With HSE06, we obtain for KZn4P3 in Cmcm a calculated band gap E_g of 1.2 eV.
Calculations on BaAg2GeS4 in I-42m with r²SCAN yield a formation enthalpy of -0.9 eV/atom.
With r²SCAN, we obtain for Y3CoSi4 in P-62c (remark: the magnetic order is undecided) a net magnetization of 0.0 μB/atom.
With r2SCAN+rVV10, we obtain for indium oxychloride (InOCl) in Pmmn a bulk modulus B_0 of 38 GPa.
Calculations on Ca2Ni5O12 in P-1 with r2SCAN+U yield a bulk modulus B_0 of 120 GPa.
Calculations on CsTh6Al7Sn2Si9 in P-6m2 with r²SCAN yield a surface energy of the most stable facet and termination of 0.32 J/m2 and a Φ (lowest-energy face, lowest-energy termination) of 1.44 eV.
With G₀W₀@r2SCAN, we obtain for InSb2Se in P-1 a quasi-particle gap from single-shot GW of 0.99 eV.
Calculations on BiSc4Te3 in I4/mmm with r2SCAN+rVV10 yield a bulk modulus B_0 of 69 GPa.
Calculations on interstitial H in Bi2Ti2O7 in Ima2 with the study of a defect in HSE06 (with r2SCAN's lattice and size correction) yield a HSE06 donor level of H_i below the conduction band minimum of 0.54 eV, an acceptor transition level of the defect above the valence band maximum (HSE06) of 3.27 eV, a distance of the deepest charge transition level from the closer band edge, calculated with HSE06 of 0.54 eV and an E_f(H_i⁺, E_F = E_VBM) from HSE06 referenced to H2(g) of -1.83 eV.
Calculations on a (110)-oriented surface of LiRhAl2 in Cmcm with RPBE yield a ΔE_O (RPBE) of -1.57 eV, a RPBE adsorption energy of H2O of -0.54 eV and a difference in adsorption energy (O minus H2O) calculated with the RPBE functional of -1.03 eV.
Calculations on Tl3Ga3SiSe8 in P-42c with r2SCAN+rVV10 yield a weighted surface energy γ̄ (Wulff shape) of 0.36 J/m2, a proportion of the equilibrium particle surface occupied by the dominant facet type of 34 %, an ECS flatness of 1, an elongation of the crystal's equilibrium form of 2.34, a sphericity of the equilibrium crystal shape of 0.87 and a nanoparticle formation energy (size 5 nm) of -0.566 eV/atom.
Calculations on IrInSn in F-43m with r²SCAN yield a V/N of 21 Å3/atom.
With r²SCAN, we obtain for the (031) surface of Pt3Si in Pnma a surface energy σ of 1.6 J/m2.
Calculations on CrSi63 in P-43m with r²SCAN yield a net magnetization of 0.0 μB/atom.
With r²SCAN, we obtain for MgNiPt4Zn4 in P4/m a bulk modulus B_0 of 176 GPa.
With r²SCAN, we obtain for TaIrGe in Pnma a crystallographic density D_x of 15.98 g/cm³, a formation energy ΔE_cp relative to the most competing phases of 212 meV/atom, an atomisation energy per atom of 6.78 eV/atom and a DOS at the Fermi level of 0.18 per eV per atom.
Calculations on a (110)-oriented surface of TlIn7P8S32 in P-4 with HSE06, as a correction to r2SCAN+rVV10 yield a HSE06 ionization potential of the most stable surface of 7.25 eV and an E_vac − E_C (HSE06) of 4.56 eV.
With r2SCAN+rVV10, we obtain for ZnIn2Se4 in Fd-3m a shear modulus of 25 GPa and a Young's modulus (Y) of 67 GPa.
With r²SCAN, we obtain for SrCaAlTaO6 in I-4 a formation enthalpy of -3.4 eV/atom.
Calculations on Ga6SbIO14F2 in P1 with optB86b-vdW yield a formation enthalpy of -1.7 eV/atom.
With r²SCAN, we obtain for a (100)-oriented surface of tin telluride (SnTe) in Pnma a surface energy σ of 0.2 J/m2.
Calculations on hexagonal lanthanum oxysulfide with r²SCAN yield a V/N of 20 Å3/atom. In the lab, it shows a volume of 19.70 Å³/atom (diffraction).
With r²SCAN, we obtain for a (10-12)-oriented surface of MnAl2Si in P63/mmc a surface energy σ of 1.5 J/m2.
Calculations on Ag7Te4 in P4332 with r2SCAN+rVV10 yield a crystallographic density D_x of 7.89 g/cm³, a formation energy ΔE_cp relative to the most competing phases of 74 meV/atom, an atomisation energy per atom of 2.91 eV/atom and a DOS at the Fermi level of 0.42 per eV per atom.
With r²SCAN, we obtain for CoNiGa3 in P3m1 a bulk modulus B_0 of 151 GPa.
With r2SCAN+U, we obtain for barium nickelate (BaNiO3) in R-3m a formation enthalpy of -1.8 eV/atom.
Calculations on a (011)-oriented surface of Ca2AuAs in P21/m with r²SCAN yield a surface energy σ of 0.7 J/m2.
With r²SCAN, we obtain for Ir2Al2Si in P-3m1 a shear modulus of 87 GPa and a Young's modulus (Y) of 230 GPa.
Calculations on a (11-20)-oriented surface of Ru2ZnSn in P63/mmc with r2SCAN+rVV10 yield a surface energy σ of 1.7 J/m2.
With r2SCAN+rVV10, we obtain for K16Cd8OTe15 in Pmc21 a V/N of 37 Å3/atom.
Calculations on a (010)-oriented surface of Sr2IrTaO6 in P21/c with r²SCAN yield a surface energy σ of 1.8 J/m2.
With r²SCAN, we obtain for CaScAlSiO6 in P21/c a net magnetization of 0.0 μB/atom.